First-principles data

r2SCAN run on HfTiCN (P3m1) finished: calculated density = 9.205 g/cc, mean NN distance = 2.232 angstrom, a-axis length = 3.066 angstrom, c lattice constant = 5.591 angstrom, average distance from the Ti site to its 6 nearest neighbors = 2.222 angstrom
PBEsol run on YAuO2 (P63/mmc) finished: calculated density = 8.163 g/cc, mean NN distance = 2.071 angstrom, a-axis length = 3.533 angstrom, c lattice constant = 11.96 angstrom, average distance from the Au site to its 2 nearest neighbors = 2.006 angstrom
r2SCAN run on LaPt2B2C (I4/mmm) finished: calculated density = 11.52 g/cc, mean NN distance = 1.962 angstrom, a-axis length = 3.882 angstrom, c lattice constant = 10.76 angstrom, average distance from the Pt site to its 4 nearest neighbors = 2.285 angstrom; vs experiment: a = 3.868 Å
PBEsol run on ordered AlP0.5Sb0.5 (P3m1) finished: calculated density = 3.490 g/cc, mean NN distance = 2.452 angstrom, a-axis length = 4.095 angstrom, c lattice constant = 6.774 angstrom, average distance from the Al site to its 4 nearest neighbors = 2.524 angstrom
PBEsol run on WMoGe (I-4m2) finished: calculated density = 11.72 g/cc, mean NN distance = 2.547 angstrom, a-axis length = 5.032 angstrom, c lattice constant = 7.886 angstrom, average distance from the Ge site to its 6 nearest neighbors = 2.639 angstrom
PBEsol run on Zr2Ir (I4/mcm) finished: calculated density = 10.54 g/cc, mean NN distance = 2.785 angstrom, a-axis length = 6.463 angstrom, c lattice constant = 5.650 angstrom, average distance from the Ir site to its 10 nearest neighbors = 2.793 angstrom; vs experiment: a = 6.51 Å (polycrystal, powder X-ray diffraction)
PBEsol run on SrSn2P2 (P-3m1) finished: calculated density = 4.914 g/cc, mean NN distance = 2.752 angstrom, a-axis length = 4.900 angstrom, c lattice constant = 6.289 angstrom, average distance from the Sn site to its 4 nearest neighbors = 2.802 angstrom
PBEsol run on CaZn5 (P6/mmm) finished: calculated density = 6.054 g/cc, mean NN distance = 2.656 angstrom, a-axis length = 5.293 angstrom, c lattice constant = 4.149 angstrom, average distance from the Ca site to its 18 nearest neighbors = 3.260 angstrom; vs experiment: a = 5.416, c = 4.191 Å (CaZn5 type)
PBEsol run on zinc-blende ZnS, -1% biaxial strain in the (001) plane finished: calculated density = 4.258 g/cc, mean NN distance = 2.311 angstrom, d_min(Zn–first shell) = 2.311 angstrom, maximum first-shell bond length around zinc = 2.311 angstrom; vs experiment: unstrained ZnS (α, cubic, F-43m): density = 4.09 g/cm³ (293 K)
PBEsol run on K2NaInF6 (Fm-3m) finished: calculated density = 3.472 g/cc, mean NN distance = 2.280 angstrom, a-axis length = 8.579 angstrom, average distance from the In site to its 6 nearest neighbors = 2.074 angstrom
PBEsol run on LiF (Fm-3m), +1.5% uniaxial strain along [001] finished: calculated density = 2.660 g/cc, mean NN distance = 1.995 angstrom, d_min(Li–first shell) = 1.995 angstrom, maximum first-shell bond length around lithium = 2.033 angstrom, average strain perpendicular to the loading direction = -0.382 %; vs experiment: unstrained LiF (NaCl structure, Fm-3m): density = 2.638 g/cm³
r2SCAN run on columbium (Nb), -2% uniaxial strain along [110] finished: calculated density = 8.587 g/cc, mean NN distance = 2.825 angstrom, d_min(Nb–first shell) = 2.825 angstrom, maximum first-shell bond length around niobium = 2.892 angstrom, average strain perpendicular to the loading direction = 0.932 %; vs experiment: unstrained Nb (Im-3m): density = 8.6 g/cm³ (wire)